Computed values

We ran PBE+D3(BJ) on Ca₂PI in #166 (uniaxial strain ∥ [112̄0]: -1.2%) (remark: doubtful) and found that its me* is 0.43 m_e.
When Cu₄In₃GaO₈ in #164 (+0.75% biaxial strain parallel to (0001)) is calculated with PBEsol, the me* is 0.48 m_e.
We ran PBE on ZrTiO4 in P-4m2 (remark: doubtful) and found that its me* is 1.02 m_e.
Measurements on Si (Fd-3m) at ambient pressure find an electron mass of 0.26 mₑ (a conductivity mass). We ran GLLB-SC on open-framework elemental silicon (Si24) (pressure: 2 GPa) and found that its me* is 0.30 m_e.
We ran PBEsol on tetragonal yttrium oxide chloride (+3% biaxial strain parallel to (001)) and found that its me* is 0.79 m_e.
When HfPtS₄ in #10 (uniaxial strain ∥ [001]: +0.8%) is calculated with PBE+D3(BJ), the me* is 0.43 m_e.
We ran r2SCAN on Sc₃InAl₂N₆ in #5 (uniaxial strain ∥ [001]: -3%) and found that its me* is 0.48 m_e.
We ran PBE on Hf₃ZrO₈ in #115 and found that its me* is 1.01 m_e.
We ran PBEsol on Ga₃Al₂InN₆ in #157 and found that its me* is 0.20 m_e.
We ran PBEsol on SrC₂N₂S₂ in #15 (remark: doubtful) and found that its me* is 1.59 m_e.
When BeBrCl in #46 (uniaxial strain ∥ [001]: +2%) is calculated with PBE+D3(BJ), the me* is 0.41 m_e.
We ran PBEsol on Ag₂CeAs₂ in #164 (remark: doubtful) and found that its me* is 6.13 m_e.
We ran PBE on Ba2BiSbO6 in Fm-3m and found that its me* is 0.31 m_e.
When lead(II) zirconate in #38 (+1% biaxial strain parallel to (001)) is calculated with PBE, the me* is 0.36 m_e.
When a 2D form of aluminium nitride is calculated with GLLB-SC, the me* is 0.51 m_e.
As measured, Si3N4 (amorphous) has an electron mass of 0.5 m_e (film, approximate value). When α-trisilicon tetranitride is calculated with PBE, the me* is 0.71 m_e.
Experiment gives SiO2 (amorphous) an electron mass of 0.5 m_e (film, tunnelling effective mass, thermally grown thin oxide, Fowler-Nordheim tunnelling). When silicon(IV) oxide in #46 (+1.5% biaxial strain parallel to (100)) is calculated with r2SCAN, the me* is 0.61 m_e.
We ran PBE+D3(BJ) on PbSi5N8 in I-4 and found that its me* is 0.55 m_e.
We ran vdW-DF-cx on Ga₃P₂N in #36 (uniaxial strain ∥ [001]: +0.8%) and found that its me* is 0.12 m_e.
When NaH₂As₃O₉ in #2 (biaxially strained by +1% in the (001) plane, cell otherwise fixed) is calculated with r2SCAN+rVV10, the me* is 0.52 m_e.
We ran PW91 on Ga₄AlAs₅ in #8 (uniaxial strain ∥ [010]: +2%) and found that its me* is 0.02 m_e.
Measurements on unstrained SnO2 (P42/mnm) find an electron mass of 0.3 m_e (density-of-states). We ran r2SCAN on cassiterite (tin(IV) oxide) (+1.5% biaxial strain parallel to (110)) and found that its me* is 0.20 m_e.
When rock-salt NaCl in #225 is calculated with r2SCAN, the me* is 0.41 m_e.
We ran r2SCAN on NaLi2CuHfSe4 in P-42m and found that its me* is 0.88 m_e.
We ran r2SCAN on Ge₂ZnO₃ in #12 (remark: doubtful) and found that its me* is 0.66 m_e.
When Li2BiNbO6 in R-3 (+1% biaxial strain in the (0001) plane) is calculated with r2SCAN, the me* is 0.65 m_e.
We ran PBE on Ge2SnTiO6 in P4/mmm and found that its me* is 0.29 m_e.
When SnZnO₂ in #99 is calculated with PBE+D3+U (remark: doubtful), the me* is 0.52 m_e.
We ran SCAN on PbMg₂SeTe₂ in #44 (uniaxial strain ∥ [010]: -1%) and found that its me* is 0.57 m_e.
We ran PBE on LiBiSbCl in R3m (at 1 GPa) and found that its me* is 0.28 m_e.
When WMoS₃Se in #160 is calculated with rev-vdW-DF2, the me* is 0.67 m_e.
We ran optB88-vdW on a 2D form of Sc₂SeTe₂ and found that its me* is 0.56 m_e.